Computed values

Sc3Al [I4/mmm, No. 139] by r2SCAN meta-GGA -> calculated band gap 0.0 eV
Mg4TaO5 [I4/m, No. 87] by HSE06 hybrid DFT -> energy of formation -2.2 eV/atom
Au4In7Sb [P-43m, No. 215] by PET-OMAD-S (machine-learned potential) -> volume 24 Å³/atom
BiSb3P4Te4 [P1, No. 1] by r2SCAN+D3(BJ) -> lowest optical phonon at the zone centre (negative if imaginary) 22.73 cm⁻¹
ScGaAl2N4 [Pm, No. 6] by mBEEF -> mean electron mass 0.29 m_e
Mg2V2O7 [C2/m, No. 12] by HSE06 hybrid DFT -> calculated smallest direct gap 4.202 eV
TaMo4CN4 [P3m1, No. 156] by PBEsol+SOC -> calculated band gap 0.0 eV
VTaNbIr [F-43m, No. 216] by r2SCAN meta-GGA (remark: without LO-TO splitting) -> top optical phonon 235 cm-1
V2B3 [Cmcm, No. 63], +3% uniaxial strain along [100] by DFT (PBEsol) -> lowest optical phonon at the zone centre (negative if imaginary) 186.1 cm⁻¹
Ce2N2Te [P-3m1, No. 164] by DFT (PBEsol) -> elastic constant C13 62.70 GPa, elastic constant C33 167.5 GPa, elastic constant C44 65.17 GPa, Poisson's ratio (Hill average) 0.284, longitudinal speed of sound in a polycrystal 4.826 km/s, transverse speed of sound in a polycrystal 2.648 km/s
RuAl2 [Fddd], -1% biaxial strain in the (100) plane by HSEsol -> calculated band gap 0.7 eV; vs measured: unstrained RuAl2 (Fddd): band gap 0.3 eV (polycrystal, 95% dense, Arrhenius fit of resistivity above 500 K)
SnPtS2Te2 [P2/m, No. 10], -1.2% uniaxial strain along [100] by DFT-LDA (remark: doubtful: it relaxed to a cell whose proportions differ from the given one's by over 8%) -> density of states within about 0.2 eV of the Fermi level 0.308 states/eV per atom, energy relative to the unstrained cell 0.279 meV/atom, uniaxial stress, positive in tension -0.247 GPa
Ta3CuAl2 [Pm, No. 6] by mBEEF -> density of states within about 0.2 eV of the Fermi level 0.546 states/eV per atom
Li2TaNbO6 [Amm2], +0.5% biaxial strain in the (001) plane by DFT (PBEsol) -> lowest optical phonon at the zone centre (negative if imaginary) 69.09 cm⁻¹, mean lattice thermal conductivity at 300 K 4.530 W/(m K), mean lattice thermal conductivity at 300 K with a single isotope of each element 4.570 W/(m K)
PtAl [Pm-3m, No. 221], on the lattice of PtCu by r2SCAN meta-GGA (remark: without LO-TO splitting) -> top optical phonon 274 cm-1
Mn2Ni3Cu [P4/mmm, No. 123] by BEEF-vdW -> energy of formation -0.1 eV/atom
TaW3 [P4/mmm, No. 123] by HSE06 hybrid DFT -> density of states within about 0.2 eV of the Fermi level 0.286 states/eV per atom, mean Fermi velocity 8.645 10⁵ m/s
BaAgP [P63/mmc, No. 194] by PET-OMAD-S (machine-learned potential) -> volume 25 Å³/atom; vs measured: volume 25.76 Å³/atom (diffraction)
LuCo2B2 [Fddd, No. 70] by r2SCAN meta-GGA -> density of states within about 0.2 eV of the Fermi level 0.398 states/eV per atom
RbCsCaH4 [I4mm, No. 107] by PET-MAD-S 1.6 (machine-learned potential) -> elastic constant C44 11.19 GPa, Poisson's ratio (Hill average) 0.178, longitudinal speed of sound in a polycrystal 3.582 km/s, transverse speed of sound in a polycrystal 2.241 km/s, elastic Debye temperature 260.9 K
Sn2CN4 [Aea2, No. 41] by MS0 -> hole mass (harmonic mean over directions) 1.071 m_e
ScPdAu4 [C2/m, No. 12] by TM -> energy of formation -0.4 eV/atom
MgCdHg2Te4 [Pm, No. 6] by DFT-LDA -> volume 33 Å³/atom
CsHS [P21/m], on the lattice of RbHS by DFT (PBEsol) (remark: without LO-TO splitting) -> top optical phonon 2569 cm-1